Task: estimate the GGA-PBEsol result for hexagonal tungsten trioxide in P6/mmm, no. 191 (at p = 20 GPa).
Answer: volume 14 Å³ per atom
As measured, WO3 (P6/mmm) at ambient pressure has a volume of 14.99 Å³/atom (diffraction).

Task: estimate the MACE-MPA-0 (machine-learned potential) result for O4TaV in I-4m2, no. 119 (-3% (110) biaxial strain).
Answer: volume 12 Å³ per atom

Task: estimate the rigid-ion Morse (force field) result for ZrTi3O8 in Immm (+1% biaxial strain in the (001) plane).
Answer: volume 11 Å³ per atom

Task: estimate the PET-OMat-S (machine-learned potential) result for CdPb3Se4 in R-3m, no. 166.
Answer: volume 28 Å³ per atom

Task: estimate the GGA-PBEsol result for CdO6Sn2Zn in R3, no. 146.
Answer: volume 12 Å³ per atom

Q: What does SevenNet-l3i5 (machine-learned potential) give for Co3NiTi2 in Amm2, no. 38 (remark: doubtful: it relaxed to a cell whose proportions differ from the given one's by over 8%)?
A: The volume is 12 Å³ per atom.

Task: estimate the rev-vdW-DF2 result for Mo3Te8W in Imm2, no. 44 (at p = 4.5 GPa).
Answer: volume 23 Å³ per atom

Task: estimate the BLYP result for BaSrSn2S6 in Imm2.
Answer: volume 28 Å³ per atom

Task: estimate the GGA-PBEsol result for HfO6Sr2Zr in P4/mmm, no. 123.
Answer: volume 14 Å³ per atom

Q: What does GGA-PBE give for W5Mo2 in Fmmm (+0.75% biaxial strain in the (100) plane)?
A: The volume is 16 Å³ per atom.

Q: What does vdW-DF-cx give for MgO2Zn in P4/mmm, no. 123 (-3% (001) biaxial strain)?
A: The volume is 9 Å³ per atom.

Task: estimate the optB88-vdW result for ZrTiSi2 in Pmmm (at 16 GPa).
Answer: volume 15 Å³ per atom

Q: What does revPBE give for Ru2Rh in C2/c?
A: The volume is 14 Å³ per atom.

Task: estimate the GGA-PBEsol result for Cd3MgS4 in Pm, no. 6.
Answer: volume 24 Å³ per atom

Task: estimate the PET-MAD-S 1.6 (machine-learned potential) result for C4Ge2Si3Sn3 in P3m1, no. 156 (at p = 5 GPa).
Answer: volume 16 Å³ per atom

Task: estimate the r²SCAN result for Al4Ba in I4/mmm, no. 139 (at p = 2 GPa).
Answer: volume 23 Å³ per atom